Simulation summary

| Formula | Space group | Case | Functional | Remark | Result | observed |
|---|---|---|---|---|---|---|
| tetragonal NiCoSi<sub>4</sub> | I4<sub>1</sub>/amd, #141 | (110) surface, 7.6 Å thick film | PBEsol | - | vacuum work function 5.0 eV | - |
| cubic Fe | Fm-3m, #225 | (001) surface, 7.3 Å thick film | WC | doubtful: it includes the strain energy of another functional's geometry | surface formation energy 3.2 J/m² | Fe (δ, Im-3m): mean surface energy 2.22 J/m² (high temperature, near melting point) |
| Ag2GeS3 | Cmc21 | - | HSE06@PBE | - | theoretical min. direct gap 1.664 eV | smallest direct gap 2.13 eV (powder, UV-vis diffuse reflectance) |
| GeBi3SbTe7 | P3m1 | neutral Te vacancy (site 3 of 7), 36-atom cell, from the pure elements | rev-vdW-DF2 | doubtful | ΔE<sub>f</sub> 1.6 eV | - |
| Na4SeSO8 | F222 | - | MACE-MPA-0 (machine-learned potential) | - | V/N 14 A^3/atom | - |
| Cd6S3TeSe2 | P31m | - | r2SCAN | - | electron effective mass 0.12 m_e | - |
| tetragonal CrCaF<sub>4</sub> | I4/mcm, #140 | - | r2SCAN | - | largest local spin magnetic moment μ<sub>spin</sub> 3.744 Bohr magnetons | - |
| rhombohedral InSe | - | - | PBE+D3(BJ) | doubtful: the gap is so narrow that the bands may be inverted | electron effective mass 0.06 m_e | electron mass 0.138 m_e (gamma polytype, rhombohedral, in the basal plane, cyclotron mass measurement) |
| orthorhombic Pt<sub>2</sub>NbSi<sub>3</sub> | Pmc2<sub>1</sub>, #26 | Ta-on-Nb substitution (Ta<sub>Nb</sub>), site fraction 1/4 | r2SCAN | - | electronic density of states near the Fermi level (within about 0.4 eV) 0.285 states/eV per atom | - |
| orthorhombic BiSbSe<sub>3</sub> | Pnma, #62 | - | PBE | - | lattice constant a 12.63 angstrom; b-axis length 4.096 angstrom; lattice parameter c 11.61 angstrom; ρ 6.278 g/cm³; ⟨d<sub>NN</sub>⟩ 2.730 angstrom; shortest interatomic distance 2.620 angstrom | - |
| cubic ordered Sr<sub>0.5</sub>Ca<sub>0.5</sub>TiO<sub>3</sub> | Fm-3m, #225 | - | PBEsol | - | B<sub>0</sub> 188 GPa | - |
| α-GeSe | Pnma, #62 | 2D sheet, 2-layer | rev-vdW-DF2 | - | theoretical min. direct gap 1.000 eV | GeSe (Pnma): smallest direct gap 1.52 eV (nanostructure, 4 layers, diffuse reflectance) |
| rhombohedral LaCeTeI<sub>2</sub> | R3m, #160 | - | PBE+D3(BJ) | - | formation enthalpy -1.6 eV/atom | - |
| tetragonal VLaO<sub>4</sub> | I4<sub>1</sub>/amd, #141 | (110) surface, 10.5 Å thick film | LDA | doubtful: it includes the strain energy of another functional's geometry | surface formation energy 0.9 J/m² | - |
| monoclinic ordered CdS<sub>0.4</sub>Se<sub>0.2</sub>Te<sub>0.4</sub> | Cm, #8 | As-on-Te substitution (As<sub>Te</sub>) (site 2 of 2), site fraction 1/6 | LDA | doubtful: it includes the strain energy of another functional's geometry | substitution energy E<sub>sub</sub> 1.1 eV | - |
| Co2Al5 | P63/mmc | Ni substituting for Al (next to 10 Al and 3 Co), 1 in 20 | r2SCAN | - | lattice constant a 7.554 angstrom; lattice parameter c 7.493 angstrom; average of the 13 shortest interatomic distances from the doping site 2.727 angstrom; ΔV<sub>atom</sub>/V<sub>atom</sub> -1.379 % | - |
| Sc3In2N5 | R-3m | Ti substituting for Sc (site 1 of 2), 11.1% Ti | PBEsol | - | lattice constant a 3.203 angstrom; lattice parameter c 39.09 angstrom; average of the 6 shortest interatomic distances from the doping site 2.176 angstrom; ΔV<sub>atom</sub>/V<sub>atom</sub> -1.374 % | - |
| BeZrB | P-6m2 | (11-20) surface, 8.5 Å film | r2SCAN | - | electronic density of states near the Fermi level (within about 0.2 eV) 0.435 states/eV per atom | - |
| Cd3HgZnSe5 | P1 | Bi substituting for Se (site 4 of 6), 1 in 20 | r²SCAN+D4 | doubtful | net spin magnetization integrated over the cell 0.333 Bohr magnetons; largest local spin magnetic moment μ<sub>spin</sub> 0.051 Bohr magnetons | - |
| trigonal V<sub>2</sub>ZrN<sub>3</sub> | P-3m1, #164 | (10-10) surface, 7.8 Å thick film | r2SCAN | - | theoretical electronic band gap 0.0 eV | - |
| trigonal Al<sub>6</sub>Zr<sub>10</sub>O | P-31m, #162 | neutral Zr vacancy defect (Vac<sub>Zr</sub>) (site 3 of 3), supercell of 34 atoms | PBEsol | - | electronic density of states near the Fermi level (within about 0.4 eV) 0.908 states/eV per atom | - |
| monoclinic AlCu<sub>5</sub> | P2/m, #10 | - | LDA | doubtful: it includes the strain energy of another functional's geometry | formation enthalpy -0.1 eV/atom | - |
| trigonal Ta<sub>2</sub>HfC<sub>3</sub> | P-3m1, #164 | neutral Hf vacancy defect (Vac<sub>Hf</sub>), supercell of 24 atoms | PBEsol | - | average outward movement of the atoms coordinating the defect site 0.053 angstrom; largest displacement magnitude among host-lattice atoms 0.081 angstrom | - |
| rhombohedral GaBN<sub>2</sub> | R3m, #160 | (11-20) surface, 5.8 Å thick film | PBEsol | - | electron affinity (EA) 3.3 eV | - |
| cubic K<sub>3</sub>TeH | Pm-3m, #221 | - | PBE0 | - | theoretical electronic band gap 4.6 eV | - |
| rhombohedral ordered Na<sub>0.5</sub>Li<sub>0.5</sub>NbO<sub>3</sub> | R3, #146 | N-on-O substitution (N<sub>O</sub>) (4-fold site), site fraction 1/24 | PBEsol | - | substitution energy E<sub>sub</sub> 5.3 eV | - |
| orthorhombic TiHfN | Cmmm, #65 | neutral N vacancy defect (Vac<sub>N</sub>) (next to 4 Hf and 2 Ti), 24-atom supercell, elemental reference states | WC | doubtful: it includes the strain energy of another functional's geometry | ΔE<sub>f</sub> 4.5 eV | - |
| tetragonal Li<sub>4</sub>NH | I4<sub>1</sub>/a, #88 | Si-on-N substitution (Si<sub>N</sub>), site fraction 1/10 | r2SCAN | - | net spin magnetization integrated over the cell 1 Bohr magnetons; largest local spin magnetic moment μ<sub>spin</sub> 0.233 Bohr magnetons | - |
| cubic Cu<sub>2</sub>Cr<sub>6</sub>CN | Fm-3m, #225 | - | MACE-MPA-0 (machine-learned potential) | - | B<sub>0</sub> 202 GPa | - |
| tetragonal AlNi<sub>2</sub>Hf<sub>2</sub> | P4/mbm, #127 | - | BLYP | - | electronic density of states near the Fermi level (within about 0.4 eV) 0.623 states/eV per atom | - |
| monoclinic ordered Ga<sub>0.375</sub>Al<sub>0.625</sub>Sb<sub>0.375</sub>As<sub>0.625</sub> | Cm, #8 | - | PBE | - | V/N 26 A^3/atom | - |
| monoclinic ordered Sn<sub>0.25</sub>Si<sub>0.75</sub>O<sub>2</sub> | C2/m, #12 | - | PBEsol | - | ε(0) 13 | - |